Calculated properties

Pt5TlSi in P4/mmm, +0.75% biaxial strain in the (001) plane; DFT (PBE); calculated band gap: 0.00 eV
trigonal Zn2SeS in #156, 12% unlike-species pairs, P3m1 ordering; GLLB-SC; calculated band gap: 2.52 eV
Ga2AlAs3 in Cm, Cm order with 44% unlike pairs; DFT (PBEsol); calculated band gap: 0.45 eV
monoclinic InBAl2N4 in #6; mBJ; calculated band gap: 2.88 eV
rhombohedral GaAlAsSb in #160, +2.25% shear, axes [0001] and [1-100]; DFT (PBEsol); calculated band gap: 0.00 eV
rhombohedral YAlN2 in #166; DFT (PBEsol); calculated band gap: 0.63 eV
orthorhombic sodium metagermanate in #36; r2SCAN meta-GGA; calculated band gap: 3.75 eV
orthorhombic V2Mo2Ge3Si5 in #38; revTPSS; calculated band gap: 0.00 eV
hexagonal InGaSe2 in #186, (0001) in-plane biaxial strain of -1.5%; GW (G0W0 from PBE); calculated band gap: 1.56 eV
2H-WTe2 in P63/mmc; DFT-LDA; calculated band gap: 0.68 eV [lab value: WTe2 (Pmn21): band gap = 0.07 eV (nanostructure, 1 layer, micro-focus laser ARPES at 30-40 K)]
monoclinic In2GaAl3N6 in #8, (001) in-plane biaxial strain of -1.5%; DFT (PBEsol); calculated band gap: 1.69 eV
tetragonal ScAlN2 in #123, (001) in-plane biaxial strain of +1%; DFT-LDA; calculated band gap: 0.64 eV
rutile titania in #136, under 4.5 GPa pressure; MS2; calculated band gap: 2.25 eV [lab value: TiO2 (rutile, P42/mnm) at ambient pressure: band gap = 3.0 eV]
CdHgBr4, isolated sheet, uniaxial strain ε_yy = +1.6%, y in-plane and ⊥ shortest lattice vector; WC; calculated band gap: 2.10 eV
perovskite rubidium manganese trifluoride, (001) in-plane biaxial strain of +2.4%; TPSS; calculated band gap: 2.97 eV
rhombohedral NaLiNb2O6 in #146; GW (G0W0 from PBE); calculated band gap: 4.62 eV
Ti3GeO8 in Cm; HSEsol; calculated band gap: 3.95 eV
MoSTe in P63mc; HSE06@PBE; calculated band gap: 0.75 eV
Co2Au3In3 in P3m1, +3% uniaxial strain along [0001]; DFT-LDA; calculated band gap: 0.00 eV
monoclinic SnSi2O6 in #5; GW (G0W0 from PBE); calculated band gap: 6.18 eV
rhombohedral ZnBi2GeO6 in #146; DFT (PBEsol); calculated band gap: 3.01 eV
wurtzite indium(III) nitride; B3PW91; calculated band gap: 1.09 eV [lab value: band gap = 0.7 eV (300 K, direct)]
rhombohedral Li2NiCo3O8 in #160, under 6 GPa pressure; DFT (PBE); calculated band gap: 0.00 eV
cubic LiPbH3 in #221, cell parameters taken from LiBaH3; HSE06 hybrid DFT; calculated band gap: 0.20 eV